Crystal & Space group & Case & Method & Remark & Result & observed \\
\hline
titanium orthosilicate (TiSiO₄) & P3̄m1 & - & PBEsol & - & mass per unit volume 1.917 g/cc; mean nearest-neighbour distance 1.688 Å; unit cell dimension a 5.433 Å; c-axis lattice parameter 9.484 Å; average distance from the Ti site to its 4 nearest neighbors 1.779 Å & - \\
Mg5Zn2O7 & C2/m & - & PBE+D3(BJ) & doubtful: the cell isn't fully relaxed & directionally averaged hole effective mass (harmonic mean) 1.572 m0 & - \\
GaB₁₂C₂ & R3̄m & - & PBE+D3(BJ) & doubtful: the average over energy may be far from the value at the Fermi level itself, and can even change the other way & near-Fermi-level density of states (DOS, window half-width ≈ 0.4 eV) 0.126 states/eV per atom & - \\
2H-carborundum & P6₃mc & biaxial ε∥ = +1%, (0001) plane & PBEsol & - & volume per atom 10.5 Å³/atom & unstrained SiC (P63mc): volume 10.34 Å³/atom (diffraction) \\
NbTi₂N₃ & P3̄m1 & - & PBE & doubtful: it includes the strain energy of another functional's geometry & E_f -1.49 eV per atom & - \\
ordered In₀.₇₅Ga₀.₂₅As & Cm & - & PET-OMAD-S (machine-learned potential) & - & volume per atom 26.8 Å³/atom & - \\
Zn₂CdMgS₄ & P3m1 & uniaxial strain ∥ [112̄0]: +1.5% & PBE+D3(BJ)+U & - & me* 0.20 m0 & - \\
NbZrCN & P4/mmm & - & LDA & - & near-Fermi-level density of states (DOS, window half-width ≈ 0.2 eV) 0.360 states/eV per atom; average vF 7.845 10⁵ m/s & - \\